DFT results

crystal & space group & case & method & remark & result & lab value \\
\hline
ordered ZrS$_{1.75}$Se$_{0.25}$ & Cm & ultrathin sheet, 1 monolayer & GW (G0W0@PBEsol) & - & calculated E$_{g}$ 2.25 eV & - \\
Hf$_{6}$MoAl & C2/m & neutral point defect Al$_\text{Hf}$ (12-fold site), supercell of 32 atoms & r2SCAN+D3(BJ) & - & N(E) within ~0.4 eV of E$_{F}$ 0.827 states/eV per atom & - \\
Al8P7As & Amm2 & Hg substituting for Al (site 6 of 6), 1 in 16 & r2SCAN+rVV10 & doubtful & cell spin magnetic moment 0.333 μ_B; maximum atom-resolved spin moment 0.051 μ_B & - \\
ordered Cs$_{0.2}$Rb$_{0.8}$Br(100) surface & Immm & d$_{slab}$ = 9.8 Å & HSE06 & - & E$_{vac}$ − E$_{CBM}$ 1.38 eV & - \\
ScInAl & P-6m2 & - & HSE06 & - & calculated E$_{g}$ 0.00 eV & - \\
TlCl & Fm$\bar{3}$m & - & TM & - & calculated E$_{g}$ 2.15 eV & TlCl (Pm-3m): band gap 3.2 eV (single crystal, luminescence excitation spectra) \\
Zn3CdGe2Pb2As8 & C2 & - & PBEsol & - & volume 24.9 Å³/atom & - \\
WPt$_{9}$In$_{2}$ & P4/mmm & point defect Zn$_\text{Pt}$ (site 1 of 4), dopant: Zn, 2.78% & LDA & - & N(E) within ~0.4 eV of E$_{F}$ 0.499 states/eV per atom & - \\
SrPt$_{2}$SnAs(100) surface & P2$_{1}$/m & d$_{slab}$ = 9.1 Å & r²SCAN & - & surface formation energy 0.73 J/m2 & - \\
Cd$_{5}$ZnTe$_{6}$(10$\bar{1}$0) surface & P31m & d$_{slab}$ = 6.8 Å & PBEsol & - & valence band maximum below the vacuum level 5.43 eV & - \\
Cs$_{2}$TlVSe$_{4}$(100) surface & I$\bar{4}$2m & d$_{slab}$ = 4.2 Å & vdW-DF2 & - & valence band maximum below the vacuum level 5.04 eV & - \\
PtPd$_{8}$(001) surface & I4/mmm & d$_{slab}$ = 3.9 Å & HSE06 & doubtful: it includes the strain energy of another functional's geometry & surface formation energy 1.55 J/m2 & - \\
Ag$_{4}$Zn$_{5}$ & - & (100) surface slab, around 8 Å thick, {110} surface in the parent cubic setting, substitutional Cu on the outermost Ag sites & PBEsol & - & vacuum work function 4.22 eV & - \\
La$_{6}$RuTe$_{5}$ & C2/m & - & PET-OMat-S (machine-learned potential) & - & Hill shear modulus 23.60 GPa; isotropic Young's modulus in the Voigt–Reuss–Hill (VRH) scheme 60.39 GPa; Poisson's ratio (Voigt–Reuss–Hill average) 0.280; polycrystalline longitudinal sound velocity 3.450 km/s; isotropic aggregate V$_{S}$ 1.908 km/s; Debye characteristic temperature from elastic data 196.2 K & - \\
Sc10Ga3Sb3 & P-62m & neutral Sb interstitial, 32-atom cell & r²SCAN & - & N(E) within ~0.4 eV of E$_{F}$ 0.762 states/eV per atom & - \\
Ti2Rh & I4/mmm & (110) surface, 4.3 Å film & vdW-DF-cx & - & vacuum work function 3.81 eV & - \\
Sb$_{2}$AsS$_{2}$ & C2/m & - & HLE17 & - & calculated max. energy gap near E$_{F}$ 0.553 eV; calculated energy gap between occupied and unoccupied states 0.553 eV & - \\
MnPt14Pd & P4/mmm & neutral C interstitial, 32-atom cell & PBEsol & - & N(E) within ~0.4 eV of E$_{F}$ 1.226 states/eV per atom; spin polarisation in the vicinity of the Fermi level 6.51 %; cell spin magnetic moment 8.321 μ_B; maximum atom-resolved spin moment 3.683 μ_B & - \\
Ti2WIn & P4/mmm & neutral Ti vacancy, 32-atom cell, from the pure elements & PET-OMat-S (machine-learned potential) & - & E$_{form}$ 3.06 eV & - \\
YPd$_{2}$Sb & P6$_{3}$/mmc & - & r2SCAN+SOC & - & N(E) within ~0.2 eV of E$_{F}$ 0.582 states/eV per atom & - \\
ordered Sr$_{3}$Si$_{0.25}$Ge$_{0.75}$O & Pm & - & PBEsol & - & volume 25.2 Å³/atom & - \\
CoNi2Sn4 & C2/m & (001) surface, 5.0 Å film & PBEsol & - & vacuum work function 4.27 eV & - \\
Ru2Ge3 & P-4c2 & Mo substituting for Ge (5-fold site), 8.33% Mo & PBEsol+DMFT & - & largest paramagnetic-state d-shell local moment at long times 0.769 μ_B; maximum instantaneous local moment of a d shell 1.905 μ_B & - \\
W$_{2}$MoAl$_{3}$N$_{6}$ & P3m1 & neutral point defect Vac$_\text{W}$ (site 1 of 2), supercell of 48 atoms & r²SCAN & - & average outward displacement of the defect's nearest neighbors 0.088 Å & - \\
CoI$_{3}$ & C2/m & - & r2SCAN+rVV10 & - & a-axis lattice constant 6.644 Å; unit cell dimension b 11.50 Å; unit cell dimension c 6.794 Å & - \\
MnCo3B2 & Fmm2 & (110) surface, 5.4 Å film & r²SCAN & - & average nearest-neighbor distance ⟨d$_{NN}$⟩ 2.034 Å; geometric slab thickness excluding atomic radii 4.585 Å; minimum distance between any two atoms 1.947 Å & - \\
Ti$_{4}$MoC$_{4}$N & R$\bar{3}$m & point defect S$_\text{N}$, substitution level 1/4 & PBEsol & - & energy of substitution 2.34 eV & - \\
Ag$_{2}$In & - & (001) surface slab, ~12 Å thick ({0001} of the parent hexagonal lattice), outermost In replaced by Au & HSE06 & doubtful & N(E) within ~0.2 eV of E$_{F}$ 0.327 states/eV per atom & - \\
Mg$_{4}$Sc$_{5}$Al & P4/mmm & neutral point defect Al$_\text{Mg}$ (8-fold site), supercell of 40 atoms & r²SCAN & - & N(E) within ~0.4 eV of E$_{F}$ 0.844 states/eV per atom & - \\
PdAsO4 & I41md & Pb substituting for As, 1 in 6 & HSE06 & - & N(E) within ~0.4 eV of E$_{F}$ 0.171 states/eV per atom & - \\
TaNbAgS$_{4}$ & P3m1 & ultrathin sheet, 1 monolayer & HSE06+D3(BJ) & doubtful: it includes the strain energy of another functional's geometry & E$_{form}$ -1.06 eV per atom & - \\
Na$_{5}$H$_{4}$F(110) surface & C2/m & d$_{slab}$ = 9.5 Å & MS-B86bl & - & E$_{vac}$ − E$_{CBM}$ 1.07 eV & - \\